Task: estimate the PBEsol result for K₂Na₂PoS (P4/nmm).
Answer: cell volume per atom 31 Å³ per atom

Task: estimate the r2SCAN result for Ge₂MoNb (P6̄m2) (at 5 GPa).
Answer: cell volume per atom 17 Å³ per atom

Measurements on unstrained CuLaO3 (R-3c) find a volume of 11.54 Å³/atom (diffraction).
Task: estimate the r2SCAN result for rhombohedral perovskite CuLaO₃ (-0.5% equibiaxial strain in (0001)).
Answer: cell volume per atom 11 Å³ per atom

Q: What does MACE-MPA-0 (machine-learned potential) give for SnGe11Si2 (R3m)?
A: The cell volume per atom is 24 Å³ per atom.